Simulation summary

crystal, symmetry, system, functional, remark, result, measured
monoclinic LaTl₅Te₄(110), "C2/m, monoclinic", 8.9 Å thin film, r2SCAN, -, surface energy γ 0.3 J/m², -
monoclinic Mn₃Ga, "P2₁/m, monoclinic", -, LDA, doubtful, electronic density of states near the Fermi level (within about 0.4 eV) 1.240 states/eV per atom; spin polarization P close to the Fermi level 2.68 %; largest atomic spin magnetic moment 1.687 μB, "Mn3Ga (I4/mmm): ordered moment 2 μB (powder, for Mn, neutron diffraction)"